First-principles data

At the PET-MAD-S 1.6 (machine-learned potential) level, cubic SrTiO3 (+2% biaxial strain in the (111) plane) shows an atomic volume of 12 Å³ per atom. In the lab, unstrained SrTiO3 (Pm-3m) shows a volume of 11.85 Å³/atom (diffraction).

At the PET-OMAD-S (machine-learned potential) level, Al3AsSb2 [P3m1] (-2% biaxial strain in the (10-10) plane) shows an atomic volume of 26 Å³ per atom.

According to DFT-PBEsol, GaAlO3 [#31] (-1% biaxial strain in the (001) plane) has an atomic volume of 14 Å³ per atom.

At the DFT-PBEsol level, HfTaC2 [P-4m2] (-2% biaxial strain in the (100) plane) shows an atomic volume of 14 Å³ per atom.

At the rev-vdW-DF2 level, AlBP2 [#12] (-1% uniaxial strain along [010]) shows an atomic volume of 15 Å³ per atom.

At the PET-MAD-S 1.6 (machine-learned potential) level, Cu2In3 [C2/m] (at 2.5 GPa) shows an atomic volume of 18 Å³ per atom.

According to DFT-r2SCAN, NbSi4C5 [#156] has an atomic volume of 11 Å³ per atom.

According to DFT-PBEsol, Sn2CGe [#25] (at 3 GPa) has an atomic volume of 20 Å³ per atom.

According to SCAN, HfSiO4 [P-4m2] (at 20 GPa) has an atomic volume of 9 Å³ per atom. In experiments on HfSiO4 (I41/amd) at ambient pressure, the volume is 10.73 Å³/atom (diffraction).

At the DFT-r2SCAN level, GaAl4P4As [#160] (at 4 GPa) shows an atomic volume of 20 Å³ per atom.

At the PBE+D3(BJ) level, ZrPt3Se8 [P2/m] (+1.6% biaxial strain in the (001) plane) shows an atomic volume of 22 Å³ per atom.

At the PET-OMAD-S+D3(BJ) (machine-learned potential) level, LuOI [#129] shows an atomic volume of 20 Å³ per atom. In the lab, it shows a volume of 22.80 Å³/atom (293 K, diffraction).

According to RPBE, ZrGeO4 [#119] has an atomic volume of 13 Å³ per atom. In the lab, ZrGeO4 (I41/a) shows a volume of 10.41 Å³/atom (diffraction).

At the DFT-PBEsol level, Li2TaNbO6 [#146] shows an atomic volume of 11 Å³ per atom.

According to MACE-MPA-0 (machine-learned potential), α-Sr3P2O8 [#166] (-0.8% biaxial strain in the (0001) plane) has an atomic volume of 13 Å³ per atom. Measurements on unstrained Sr3P2O8 (R-3m) find a volume of 12.76 Å³/atom (300 K, diffraction).

According to DFT (LDA), AlBN2 [#187] has an atomic volume of 12 Å³ per atom.

According to DFT-PBEsol, TiNi [#129] has an atomic volume of 13 Å³ per atom. In the lab, TiNi (P21/m) shows a volume of 13.70 Å³/atom (diffraction).

According to rigid-ion Morse (force field), LiNbO3-type MgSiO3 (+3% uniaxial strain along [0001]) has an atomic volume of 9 Å³ per atom. Experimentally, unstrained MgSiO3 (Pbca) has a volume of 10.39 Å³/atom (diffraction).

At the DFT-PBEsol level, NaCsGeCl6 [F-43m] (+0.8% biaxial strain in the (110) plane) shows an atomic volume of 30 Å³ per atom.

At the DFT (LDA) level, Zn3InAlO6 [#160] (+2% biaxial strain in the (0001) plane) shows an atomic volume of 11 Å³ per atom.

At the PBE+D4 level, cubic perovskite LiBaH3 shows an atomic volume of 12 Å³ per atom.

According to DFT-PBE, vacancy-ordered double perovskite Cs2SnI6 has an atomic volume of 49 Å³ per atom. When Cs2SnI6 (Fm-3m) is measured, the volume is 43.67 Å³/atom (293 K, diffraction).

At the DFT (LDA) level, CoPt2NiSi4 [Pm] shows an atomic volume of 13 Å³ per atom.

At the DFT-r2SCAN level, Ba2ZrSnO6 [#225] (at 8 GPa) shows an atomic volume of 14 Å³ per atom.